DFT results

In experiments on the (0001) surface of Ti (P63/mmc), the work function is 4.45 eV ((0001) face). α-Ti (0001) (thickness t = 4.6 Å) was studied in MS2, where its vacuum work function equals 4.40 eV.
TaNbW2 (0 0 1) [C2/c] (thickness t = 9.2 Å) was studied in DFT-LDA, where its vacuum work function equals 4.54 eV.
CoPtSi2 (0 0 1) [P2_1] (thickness t = 4.7 Å) was studied in GGA-PBE, where its vacuum work function equals 5.04 eV.
Fe2CoNi (1 0 0) [Imm2] (thickness t = 3.7 Å) was studied in GGA-PBE, where its vacuum work function equals 4.23 eV.
WMoSi4 (1 1 0) [Cmme] (thickness t = 5.9 Å) was studied in rev-vdW-DF2, where its vacuum work function equals 5.02 eV.
Within GGA-PBE, a neutral titanium-site vacancy in a sheet of TiSTe (with +1% equibiaxial in-plane strain applied to a 36-atom cell) (remark: doubtful) is found to have a vacuum work function of 5.44 eV.
Within GGA-PBEsol, Al2MnCu (1 1 0) [P4/mmm] (thickness t = 7.9 Å) is found to have a vacuum work function of 4.66 eV.
When the (110) surface of Cu (Fm-3m) is measured, the work function is 4.48 eV (fcc, single crystal, (110) face, photoemission). Within DFT-LDA, face-centered cubic Cu (1 1 0) (thickness t = 5.0 Å) is found to have a vacuum work function of 4.85 eV.
Experimentally, ZrN (Fm-3m) has a work function of 3.9 eV. Within GGA-PBE, the (001) surface of rock-salt ZrN [Fm-3m] (4.6 Å film) is found to have a vacuum work function of 2.47 eV.
Within GGA-PBEsol, a slab cut parallel to the (110) plane of GaBi (film thickness ~13 Å) is found to have a vacuum work function of 4.12 eV.
Within GGA-PBEsol, L11 PtPd (11-20) (thickness t = 9.6 Å) is found to have a vacuum work function of 5.12 eV.
Within GGA-PBEsol, a slab cut parallel to the (110) plane of Mo (roughly 9 Å in thickness, outermost Mo sites occupied by Ta) is found to have a vacuum work function of 4.87 eV.
MoSi2-type Hf2Cu (0 0 1) (thickness t = 22.3 Å) was studied in r²SCAN, where its vacuum work function equals 3.79 eV.
In experiments on In (I4/mmm), the work function is 4 eV. The (110) surface of In [Im-3m] (21.5 Å film) was studied in GGA-PBE, where its vacuum work function equals 3.84 eV.
Measurements on NiSi (Pnma) find a work function of 4.84 eV (approximate value). Within GGA-PBEsol, MnP-type NiSi (1 1 0) (thickness t = 4.2 Å) is found to have a vacuum work function of 4.92 eV.
The (0001) surface of Rh3Al [P63/mmc] (8.6 Å film) was studied in r²SCAN, where its vacuum work function equals 4.74 eV.
Within GGA-PBE, the (001) surface of MoAlB MAB phase [Cmcm] (9.3 Å film) is found to have a vacuum work function of 4.33 eV.
Within GGA-PBEsol, Hf2Ta3 (1 0 0) [C2/m] (thickness t = 6.9 Å) is found to have a vacuum work function of 3.34 eV.
TaNbC2 (11-20) [P-6m2] (thickness t = 5.5 Å) was studied in GGA-PBEsol, where its vacuum work function equals 3.95 eV.
When the (111) surface of Al (Fm-3m) is measured, the work function is 4.25 eV (single crystal, (111) face, clean surface). Within r²SCAN, face-centered cubic Al (1 1 1) (thickness t = 11.5 Å) is found to have a vacuum work function of 4.17 eV.
Ta3B4 (0 1 0) [Immm] (thickness t = 4.9 Å) was studied in GGA-PBEsol, where its vacuum work function equals 4.61 eV.
Within GGA-PBE, a tantalum substitutional on niobium in a sheet of NbWS4 (1 in every 6 substituted) is found to have a vacuum work function of 5.93 eV.
In the lab, Lu (hcp, P63/mmc) shows a work function of 3.3 eV. Within GGA-PBE, hcp Lu (0001) (thickness t = 16.1 Å) is found to have a vacuum work function of 3.22 eV.
A (110) film of K (about 11 Å thick, with Mg for the outermost K) was studied in GGA-PBE, where its vacuum work function equals 3.14 eV.